First-principles data

formula & space group & functional & result & experimental value \\
\hline
YPd4Sb2 & P42/mnm & DFT-PBEsol & C33 214.0 GPa; C44 46.23 GPa; VRH Poisson's ratio 0.373; polycrystalline P-wave velocity 4.415 km/s; aggregate shear-wave velocity VS 1.989 km/s; θD from elastic constants 251.8 K & - \\
Ti4RuAlN2 & P-6m2 & DFT-PBEsol & C33 378.0 GPa; C44 24.15 GPa; VRH Poisson's ratio 0.344 & - \\
Ta4WMn5 & P4/mmm & DFT-PBEsol & C33 489.6 GPa; C44 90.15 GPa; VRH Poisson's ratio 0.313; polycrystalline P-wave velocity 5.421 km/s; aggregate shear-wave velocity VS 2.828 km/s; θD from elastic constants 393.9 K & - \\
TiNbAl & P63/mmc & DFT-PBEsol & C33 317.1 GPa; C44 67.04 GPa; VRH Poisson's ratio 0.267; polycrystalline P-wave velocity 6.707 km/s; aggregate shear-wave velocity VS 3.781 km/s; θD from elastic constants 493.8 K & - \\
Ru5Ni3 & P-6m2 & DFT-PBEsol & C33 509.8 GPa; C44 102.5 GPa; VRH Poisson's ratio 0.313; polycrystalline P-wave velocity 6.352 km/s; aggregate shear-wave velocity VS 3.312 km/s; θD from elastic constants 476.7 K & - \\
Zr2Pd2Cu2GaAl & P-4m2 & DFT-HSE06 & C33 174.5 GPa; C44 57.99 GPa; VRH Poisson's ratio 0.383 & - \\
Sc4RuPd3 & P4/mmm & DFT-PBEsol & C33 155.4 GPa; C44 52.58 GPa; VRH Poisson's ratio 0.352; polycrystalline P-wave velocity 5.098 km/s; aggregate shear-wave velocity VS 2.438 km/s; θD from elastic constants 317.5 K & - \\
TiNbGaC & P-6m2 & DFT-HSE06 & C33 302.0 GPa; C44 135.8 GPa; VRH Poisson's ratio 0.220 & - \\
LaC8 & P6/mmm & DFT-PBEsol & C33 201.3 GPa; C44 19.99 GPa; VRH Poisson's ratio 0.264 & - \\
W2PtAl3 & R-3m & DFT-HSE06 & C33 504.5 GPa; C44 127.6 GPa; VRH Poisson's ratio 0.240; polycrystalline P-wave velocity 5.667 km/s; aggregate shear-wave velocity VS 3.316 km/s; θD from elastic constants 448.3 K & - \\
Y2Si2O7 & P43212 & DFT-PBEsol & C33 310.2 GPa; C44 45.72 GPa; largest normal-mode wavenumber at the simulation cell's Brillouin-zone center 1017 cm^-1; VRH Poisson's ratio 0.309; polycrystalline P-wave velocity 7.542 km/s; aggregate shear-wave velocity VS 3.966 km/s & Y2Si2O7 (C2/m): Poisson's ratio 0.32 \\
Ru2ZnO6 & P42/mnm & DFT-PBEsol & C33 417.2 GPa; C44 95.69 GPa; VRH Poisson's ratio 0.336 & - \\
CdZnSiGeAs4 & I-4 & DFT-PBEsol & C33 94.51 GPa; C44 46.91 GPa; largest normal-mode wavenumber at the simulation cell's Brillouin-zone center 370.4 cm^-1; alloy formation enthalpy from the I-4 parent compounds CdZnSi2As4 and CdZnGe2As4 1.873 meV per atom; VRH Poisson's ratio 0.276; polycrystalline P-wave velocity 4.686 km/s & - \\
Ni3Sb & I4/mmm & DFT-PBEsol & C33 274.8 GPa; C44 88.42 GPa; VRH Poisson's ratio 0.315; polycrystalline P-wave velocity 5.484 km/s; aggregate shear-wave velocity VS 2.848 km/s; θD from elastic constants 409.4 K & - \\
TaV2Mn3 & P4/mmm & DFT-PBEsol & C33 500.4 GPa; C44 84.15 GPa; VRH Poisson's ratio 0.306; polycrystalline P-wave velocity 6.390 km/s; aggregate shear-wave velocity VS 3.380 km/s; θD from elastic constants 487.7 K & - \\
SrMgAgSn2 & I-4m2 & DFT-PBEsol & C33 96.22 GPa; C44 25.77 GPa; VRH Poisson's ratio 0.286; polycrystalline P-wave velocity 3.760 km/s; aggregate shear-wave velocity VS 2.059 km/s; θD from elastic constants 231.5 K & - \\
Zr2TiNbN4 & P-6m2 & DFT-PBEsol & C33 581.8 GPa; C44 116.1 GPa; VRH Poisson's ratio 0.272; polycrystalline P-wave velocity 8.197 km/s; aggregate shear-wave velocity VS 4.588 km/s; θD from elastic constants 687.7 K & - \\
ordered Hf0.5Zr0.5Ga & I-4m2 & DFT-PBEsol & C33 286.5 GPa; C44 66.41 GPa; VRH Poisson's ratio 0.237; polycrystalline P-wave velocity 5.090 km/s; aggregate shear-wave velocity VS 2.986 km/s; θD from elastic constants 373.2 K & - \\
HfPt2O6 & P-31m & DFT-PBEsol & C33 215.6 GPa; C44 138.2 GPa; VRH Poisson's ratio 0.316; polycrystalline P-wave velocity 5.675 km/s; aggregate shear-wave velocity VS 2.944 km/s; θD from elastic constants 437.6 K & - \\
NbRuAl2 & P4/mmm & DFT-PBEsol & C33 245.8 GPa; C44 122.2 GPa; VRH Poisson's ratio 0.266 & - \\
YCo4Sn2Ge4 & I-42m & DFT-PBEsol & C33 241.5 GPa; C44 72.49 GPa; VRH Poisson's ratio 0.285; polycrystalline P-wave velocity 5.316 km/s; aggregate shear-wave velocity VS 2.914 km/s; θD from elastic constants 383.9 K & - \\
ZrPtS3Te & P3m1 & rVV10 & C33 38.73 GPa; C44 12.57 GPa; VRH Poisson's ratio 0.257 & - \\
Pd9Au2Ag & P4/mmm & DFT-PBEsol & C33 234.7 GPa; C44 82.66 GPa; VRH Poisson's ratio 0.364 & - \\
Y3PTe2 & P-3m1 & DFT-PBEsol & C33 103.0 GPa; C44 60.51 GPa; VRH Poisson's ratio 0.268; polycrystalline P-wave velocity 4.662 km/s; aggregate shear-wave velocity VS 2.626 km/s; θD from elastic constants 293.7 K & - \\
Ru2Co2NiAl5 & R-3m & DFT-PBEsol & C33 383.6 GPa; C44 116.4 GPa; VRH Poisson's ratio 0.246; polycrystalline P-wave velocity 7.193 km/s; aggregate shear-wave velocity VS 4.177 km/s; θD from elastic constants 600.7 K & - \\
ZrTi3C2S2 & P3m1 & DFT-r2SCAN & C33 362.8 GPa; C44 154.4 GPa; VRH Poisson's ratio 0.203; polycrystalline P-wave velocity 8.439 km/s; aggregate shear-wave velocity VS 5.152 km/s; θD from elastic constants 716.2 K & - \\
ScAuIn & P63/mmc & DFT-PBEsol & C33 172.0 GPa; C44 24.64 GPa; VRH Poisson's ratio 0.351; polycrystalline P-wave velocity 3.779 km/s; aggregate shear-wave velocity VS 1.808 km/s; θD from elastic constants 224.2 K & - \\
CaZrNb2O8 & I-4m2 & DFT-PBEsol & C33 301.7 GPa; C44 23.21 GPa; largest normal-mode wavenumber at the simulation cell's Brillouin-zone center 907.2 cm^-1; VRH Poisson's ratio 0.368; polycrystalline P-wave velocity 6.598 km/s; aggregate shear-wave velocity VS 3.012 km/s & - \\
Pd2Ni2AgIn5 & P3m1 & DFT-PBEsol & C33 209.3 GPa; C44 38.50 GPa; VRH Poisson's ratio 0.340; polycrystalline P-wave velocity 4.224 km/s; aggregate shear-wave velocity VS 2.081 km/s; θD from elastic constants 264.5 K & - \\
RuPb8 & P-62m & DFT-PBEsol & C33 65.97 GPa; C44 16.34 GPa; largest normal-mode wavenumber at the simulation cell's Brillouin-zone center 142.1 cm^-1; VRH Poisson's ratio 0.393; polycrystalline P-wave velocity 2.337 km/s; aggregate shear-wave velocity VS 0.982 km/s & - \\
Mo2Mn3Co & R-3m & DFT-HSE06 & C33 477.1 GPa; C44 90.61 GPa; VRH Poisson's ratio 0.340; polycrystalline P-wave velocity 6.899 km/s; aggregate shear-wave velocity VS 3.397 km/s; θD from elastic constants 499.0 K & - \\
CaPdNiP2 & I-4m2 & DFT-PBEsol & C33 232.4 GPa; C44 71.28 GPa; VRH Poisson's ratio 0.297; polycrystalline P-wave velocity 5.977 km/s; aggregate shear-wave velocity VS 3.213 km/s; θD from elastic constants 432.1 K & - \\